Calculated properties

With DFT-r2SCAN, we obtain for Sc3InN4 (C2/m) (+2.25% biaxial strain in the (001) plane, other dimensions held) an orientationally averaged effective hole mass (harmonic average) of 0.582 m_e.
Calculations on zinc-blende BeS (F-43m) with GW (G0W0@PBE) yield a calculated Eg (direct) of 7.271 eV.
With PW91, we obtain for MgAl2CSi (P3m1) (at 3 GPa) an atomic volume of 15 Å³ per atom.
Calculations on In₂GaP₃ (indium gallium phosphide) (P3m1) (at the lattice parameters of In₂AlP₃) with DFT-r2SCAN yield a calculated VBM–CBM gap of 1.0 eV.
Calculations on Ti₂La₂O₅Te (P4/mmm) with DFT-PBEsol yield a ΔEf of -2.7 eV/atom.
With DFT-PBEsol, we obtain for Ti₃NbN₄ (titanium niobium nitride) (Pm-3m) a density of electronic states g(E) within roughly 0.2 eV on either side of the Fermi level of 0.420 states/eV per atom, a G_Hill of 205.4 GPa, a Hill-averaged Young's modulus of 504.9 GPa, an elastic constant C11 of 717.0 GPa, an elastic constant C12 of 107.1 GPa and an elastic constant C44 of 156.9 GPa.
With PET-OMat-S (machine-learned potential), we obtain for W4Ag (I4/mmm) an elastic constant C44 of 97.89 GPa, a ν (Hill average) of 0.344, an aggregate compressional wave velocity VP of 4.309 km/s, a polycrystalline transverse sound velocity of 2.104 km/s and a ΘD (elastic) of 276.1 K.
With DFT-PBEsol, we obtain for CuZn₃O₄ (copper zinc oxide) (Cm) a theoretical density of 5.726 g/cm^3, an average nearest-neighbor distance ⟨dNN⟩ of 1.956 Å, a lattice constant a of 11.86 Å, a unit-cell edge length b of 3.210 Å, a lattice parameter c of 5.591 Å and an angle β between the conventional lattice vectors a and c of 118.1 °.
With r2SCANh, we obtain for InGaAs₂ (indium gallium arsenide) (P3m1) a calculated VBM–CBM gap of 0.5 eV. In experiments on Ga0.5In0.5As (alloy), the band gap is 0.8 eV (polycrystal, 100 K, direct, n = 5e16 to 2.5e18 cm-3, photoconductivity).
Calculations on the Ni-Ag-Sn compound Ni₂AgSn (Fm-3m) with DFT-r2SCAN yield an electronic DOS g(EF) of 0.528 states/eV per atom, a ⟨vF⟩ of 6.663 10⁵ m/s, a G_Hill of 35.55 GPa, a Hill-averaged Young's modulus of 98.91 GPa, an elastic constant C11 of 164.6 GPa and an elastic constant C12 of 144.6 GPa.
With r2SCAN+rVV10, we obtain for Dion–Jacobson layered perovskite Nb₂LaCsO₇ (remark: doubtful: it includes the strain energy of another functional's geometry) a ΔEf of -3.1 eV/atom.
Calculations on In₃GaN₄ (indium gallium nitride) (P3m1) (under biaxial strain of +1% in the (0001) plane) with DFT-PBE yield an elastic strain energy of 2.180 meV/atom and an average of the two in-plane principal stresses (tension taken as positive) of 2.421 GPa.
With DFT-PBE, we obtain for CoNi3O4 (Cmmm) a lattice constant a of 6.019 Å, a unit-cell edge length b of 8.426 Å, a lattice parameter c of 2.996 Å, a theoretical density of 6.535 g/cm^3, an average nearest-neighbor distance ⟨dNN⟩ of 2.103 Å and a shortest Co–neighbor distance in the first coordination shell of 2.100 Å.
With DFT-PBEsol, we obtain for Y₂ScAlO₆ (yttrium scandium aluminum oxide) (P-6m2) (under biaxial strain of +0.5% in the (0001) plane) (remark: without LO-TO splitting) a highest optical phonon frequency at Γ of 830 1/cm.
Calculations on CrNbO₄ (chromium niobium oxide) (Cmcm) with SCAN (remark: not the ground state) yield a calculated VBM–CBM gap of 2.1 eV. In experiments on CrNbO4 (alloy, P42/mnm), the band gap is 2.39 eV (UV-vis diffuse reflectance).
With DFT-PBEsol, we obtain for HfNi₂Si₂ (hafnium nickel silicide) (I4/mmm) a density of electronic states g(E) within roughly 0.2 eV on either side of the Fermi level of 0.526 states/eV per atom.
With DFT-PBEsol, we obtain for Ir₅B₄ (iridium boride) (P6₃/mmc) (under biaxial strain of +2% in the (0001) plane) a calculated VBM–CBM gap of 0.0 eV.
With DFT-PBEsol, we obtain for the Zr-Pt-Zn compound Zr₄PtZn (C2/m) (under biaxial strain of +2% in the (001) plane) a density of electronic states g(E) within roughly 0.2 eV on either side of the Fermi level of 0.753 states/eV per atom, an elastic strain energy of 9.889 meV/atom and an average of the two in-plane principal stresses (tension taken as positive) of 3.899 GPa.
Calculations on ScAl₂N₃ (scandium aluminum nitride) (Immm) with DFT-PBEsol yield an atomic volume of 9 Å³ per atom.
With DFT-PBEsol, we obtain for Tl₂Ba₂CuO₆ (thallium barium copper oxide) (I4/mmm) an atomic volume of 16 Å³ per atom. When Tl2Ba2CuO6 (Cmce) is measured, the volume is 15.87 Å³/atom (diffraction).
Calculations on SnGeO₄ (P321) (under an applied pressure of 0.5 GPa) with PBE0@PBE yield a calculated Eg (direct) of 4.738 eV.
With DFT-PBE, we obtain for the Ir-Cu-Al compound IrCuAl₃ (P3m1) a lattice constant a of 4.220 Å, a lattice parameter c of 5.078 Å, a theoretical density of 7.141 g/cm^3, an average nearest-neighbor distance ⟨dNN⟩ of 2.496 Å, a shortest Cu–neighbor distance in the first coordination shell of 2.494 Å and a distance from copper to the furthest atom in its first coordination sphere of 2.869 Å.
With DFT-r2SCAN, we obtain for HfSi₃C₂Ge₂ (R3m) (remark: doubtful) a density of electronic states g(E) within roughly 0.2 eV on either side of the Fermi level of 0.337 states/eV per atom.
With PBE+D3(BJ), we obtain for WMoS4 (P-6m2) (+2% uniaxial strain along [1-100]) (remark: without LO-TO splitting) a highest optical phonon frequency at Γ of 464 1/cm.